DFT results

Within DD-r2SCANH, TlPF6 (R-3m, rhombohedral) (-0.8% biaxial strain in the (0001) plane) is found to have a calculated smallest valence-to-conduction band gap at the same k-point of 9.768 eV.
ordered Hg0.5Zn0.5Te (I-42d, tetragonal) (at 4.5 GPa) was studied in hybrid DFT (HSE06), where its calculated smallest valence-to-conduction band gap at the same k-point equals 1.284 eV.
MgGa2HfO6 (R3) (-2.4% uniaxial strain along [11-20]) was studied in hybrid DFT (HSE06), where its calculated smallest valence-to-conduction band gap at the same k-point equals 5.452 eV.
Within DD-r2SCANH+SOC, MgS2O6 (R3, rhombohedral) is found to have a calculated smallest valence-to-conduction band gap at the same k-point of 10.05 eV.
Within HISS, MgCdSe2 (P-4m2) is found to have a calculated smallest valence-to-conduction band gap at the same k-point of 2.748 eV.
Within MN12-SX, trigonal Ga2FeS4 is found to have a calculated smallest valence-to-conduction band gap at the same k-point of 2.912 eV.
As measured, Te (P3121) has a band gap of 0.33 eV. Within DFT-PBEsol, Te (R-3, rhombohedral) (remark: doubtful: it relaxed to a cell whose proportions differ from the given one's by over 8%) is found to have a calculated smallest valence-to-conduction band gap at the same k-point of 0.250 eV.
Within DFT (LDA), PbSnCaTe3 (Imm2, orthorhombic) is found to have a calculated smallest valence-to-conduction band gap at the same k-point of 1.029 eV.